Simulation summary

Compound, Symmetry, Case, Method, Result, measured
ScTiTaO₆, P2₁/c, -, HSE, computed band-gap energy 5.00 eV, -
Sc₂TiPt₃, Immm, -, r²SCAN, volume per atom 17.6 Å³/atom, -
CuBS₂, I4̄2d, -, HSE, computed band-gap energy 2.76 eV, "optical gap 3.61 eV (at an unstated temperature, by diffuse reflectance, on a powder)"
LiCaAs, Pnma, -, GW (G0W0@r2SCAN), computed band-gap energy 2.35 eV, -
paraelectric antimony sulfoiodide, -, -, G0W0@r2SCAN (with r2SCAN's spin-orbit coupling added), computed spin-orbit-corrected G0W0 minimum direct gap 2.38 eV; computed difference between the direct and fundamental band gaps (G0W0+SOC) 0.11 eV, -
norsethite barium magnesium carbonate, R3̄m, -, r²SCAN, high-frequency dielectric constant ε∞ 2.70; lowest optical phonon frequency at Γ -52 cm⁻¹; max. Gamma-point phonon frequency (incl. LO/TO splitting) 1582 cm⁻¹, -
Na₂BaSnS₄, I4̄2d, temperature: 300, r²SCAN, "proportion of heat-carrying phonon scattering due to four-phonon interactions in an r2SCAN BTE calculation at 300 K 12 %; phonon mean free path at which the normalized cumulative κL reaches 0.5 (BTE with r2SCAN, T = 300 K) 13.1 nm", -
Ba₂AuH₄, I4/mmm, -, r²SCAN, formation energy per atom -0.56 eV/atom, -
La₂Bi, I4/mmm, -, r2SCAN+rVV10, formation energy per atom -0.93 eV/atom, -
hafnium titanate, P2/c, -, r²SCAN, D_calc 7.68 g/cm3; E_coh per atom 7.28 eV/atom, HfTiO4 (Pbcn): density 7.21 g/cm³
La₂N, I4₁/amd, -, PBEsol with the coupling to phonons, γ 10.37 mJ/(mol K²), -
MgHgP₂S₆, R3, -, r2SCAN+rVV10, DOS effective mass of electrons mde 0.473 m_0; m*e along the lightest axis 0.288 m_0; maximum directional electron effective mass 1.447 m_0; minimum direct CB1–CB2 splitting near the CBM 1.64 eV; hole DOS mass 5.104 m_0; minimum eigenvalue of the hole effective-mass tensor 0.894 m_0, -
CuHg4, Im-3m, -, isotropic Eliashberg theory in PBEsol, superconducting transition temperature from isotropic Eliashberg theory 2.5 K, -
BaCa₇Br₈F₈, P4mm, -, vdW-DF3-opt2, magnetic moment 0.00 Bohr magnetons per atom, -
RbAuI₃, C2/m, -, r2SCAN+rVV10, DOS effective mass of electrons mde 1.10 m_0; m*e along the lightest axis 0.11 m_0; splitting between the lowest and next conduction bands at the conduction band minimum 2.72 eV; hole DOS mass 1.03 m_0; minimum eigenvalue of the hole effective-mass tensor 0.25 m_0; maximum eigenvalue of the hole effective-mass tensor 3.08 m_0, -
CsH, Pm-3m, -, r²SCAN, electronic dielectric permittivity εel (r2SCAN meta-GGA) 3.44, -
Dy2NiAs2, R-3m, -, r²SCAN, volume per atom 20.4 Å³/atom, -
GeSi₂N₄, P2₁/m, -, "a calculation of effective masses (r2SCAN on HSE06's structure, without spin-orbit coupling)", minimum eigenvalue of the hole effective-mass tensor 1.06 m_0; maximum eigenvalue of the hole effective-mass tensor 2.29 m_0; vertical energy spacing from the valence band edge to the next band below 0.92 eV; minimum vertical separation between the two lowest conduction bands near the CBM (r2SCAN) 0.27 eV; minimum VB1–VB2 splitting over states near the VBM 0.37 eV, -
farringtonite trimagnesium phosphate, -, gap: G0W0, the Bethe-Salpeter equation (on r2SCAN's bands), "lowest singlet exciton binding energy from the Bethe–Salpeter equation 1.116 eV; energy separation from S1 to the first bright excitonic state 523 meV; energy of the first non-dark singlet exciton relative to the lowest singlet 159 meV; total oscillator strength of the first bright excitonic transition 0.12 per nm³; oscillator strength f of the lowest-energy bright exciton, maximized over light polarization 0.3 per nm³; singlet–triplet exchange splitting of the lowest exciton 135.8 meV", -
K₂Sr₂Pt, R3̄m, -, r2SCAN+rVV10, D_calc 2.95 g/cm3; energy relative to competing phases 61 meV atom⁻¹; E_coh per atom 2.72 eV/atom; density of states at the Fermi level 0.64 per eV per atom, -
Li₂CrO₂F, P3̄m1, -, r2SCAN+U, D_calc 3.80 g/cm3; energy relative to competing phases 2 meV atom⁻¹, -
WSi₂P₄, P6₃/mmc, -, r2SCAN+rVV10, formation energy per atom -0.29 eV/atom, -
SrHg₂, P6/mmm, -, r²SCAN, formation energy per atom -0.56 eV/atom, -
barium tellurite, P2₁/m, -, the Bethe-Salpeter equation (on r2SCAN's bands), "lowest singlet exciton binding energy from the Bethe–Salpeter equation 0.838 eV; energy separation from S1 to the first bright excitonic state 0.000 meV; energy of the first non-dark singlet exciton relative to the lowest singlet 0.000 meV; total oscillator strength of the first bright excitonic transition 0.77 per nm³; oscillator strength f of the lowest-energy bright exciton, maximized over light polarization 2.3 per nm³; singlet–triplet exchange splitting of the lowest exciton 492.3 meV", -